First-principles data

Re₃S₄Se₂ (P3m1) | LDA | density of electronic states g(E) within roughly 0.2 eV on either side of the Fermi level: 0.980 states/eV per atom
Ti₂PdAgGa₄ (Amm2) | WC (remark: doubtful: it includes the strain energy of another functional's geometry) | formation energy per atom: -0.3 eV/atom
TlLi2BiCl6 (R-3), at 0.5 GPa | HSE06 | CBM effective mass: 0.76 m_0
CdPbAs2 (I-42d) | r2SCAN | single-crystal elastic constant C44: 28.85 GPa | ν (Hill average): 0.313 | isotropic aggregate VP: 3.436 km s⁻¹ | isotropic aggregate VS: 1.794 km s⁻¹ | Debye characteristic temperature from elastic data: 192.3 K
ordered Mg₀.₄Hg₀.₆Se₀.₈Te₀.₂ (Imm2) | HSE06 | formation energy per atom: -0.7 eV/atom
Li₂CdPbO₄ (P2/m) | WC | formation energy per atom: -1.5 eV/atom
AsOF (P21), +0.5% biaxial strain in the (010) plane | HSE06+D3(BJ) | theoretical electronic band gap: 5.1 eV
P₄SeO₇ (P-1), pressure: 6 GPa | HSE06+D3(BJ) | theoretical lowest direct band-gap energy E_dir: 3.966 eV
LiZnCdGaSe₄ (I-4), (110) plane strained biaxially by +1.5% | GLLB-SC | CBM effective mass: 0.17 m_0
Zr3PdNi3Bi4 (Pm) | HSE06 (remark: doubtful: it includes the strain energy of another functional's geometry) | formation energy per atom: -0.4 eV/atom
Nb3C4 (Immm) | r2SCAN | Debye characteristic temperature from elastic data: 572.6 K
WGaBr₆ (F-43m), in the unit cell of WGaCl₆ | PBEsol | density of electronic states g(E) within roughly 0.2 eV on either side of the Fermi level: 0.583 states/eV per atom
ordered Nb₀.₅Ta₀.₅TiO₄ (C222) | LDA | total magnetic moment per atom: 0.1 μB/atom
ordered Hf₀.₂₅Zr₀.₇₅S₀.₂₅Te₁.₇₅ (P3m1), (0001) plane strained biaxially by +1.6% | LDA | density of electronic states g(E) within roughly 0.4 eV on either side of the Fermi level: 0.344 states/eV per atom
TiNi3 (R-3m) | PET-OMat-S (machine-learned potential) | formation energy per atom: -0.5 eV/atom [measured: TiNi3 (P63/mmc): formation enthalpy -175 kJ/mol, or -0.454 eV/atom (solution calorimetry in liquid Al)]
MgGa₂Se₂S₂ (C2) | PBEsol | Hill shear modulus: 19.97 GPa | Young's modulus (Voigt–Reuss–Hill average): 51.70 GPa | ν (Hill average): 0.295 | isotropic aggregate VP: 4.157 km s⁻¹ | isotropic aggregate VS: 2.243 km s⁻¹
Al₂LaSi₂ (P4/mmm) | AM05 (remark: doubtful) | density of electronic states g(E) within roughly 0.2 eV on either side of the Fermi level: 0.465 states/eV per atom
CoCu₃In₂ (Cm) | r2SCAN | density of electronic states g(E) within roughly 0.4 eV on either side of the Fermi level: 0.406 states/eV per atom | spin polarisation in the vicinity of the Fermi level: -29.20 % | largest atomic spin magnetic moment: 1.573 μ_B
Ba2LaSbO6 (P4/mmm) | r2SCAN | V/N: 17 Å³/atom
Ta₆PdGa (Pm-3) | PBEsol | formation energy per atom: -0.1 eV/atom
Ta₃Rh (Cmcm) | r2SCAN+SOC | V/N: 17 Å³/atom
Sn₂GeSeTe₂ (P3m1) | PET-MAD-S 1.6 (machine-learned potential) | Hill shear modulus: 18.43 GPa | Young's modulus (Voigt–Reuss–Hill average): 45.33 GPa | single-crystal elastic constant C11: 67.15 GPa | single-crystal elastic constant C12: 16.70 GPa | single-crystal elastic constant C13: 20.22 GPa | single-crystal elastic constant C33: 26.94 GPa
Co4Pd5In (P4/mmm) | r2SCAN | lowest optical phonon frequency at Γ (imaginary shown as negative): 53.07 cm-1
C22H14N2 (P21/c), at 2 GPa | TASK (remark: doubtful: the result may have an error that comes from the set-up or the analysis) | CBM effective mass: 1.48 m_0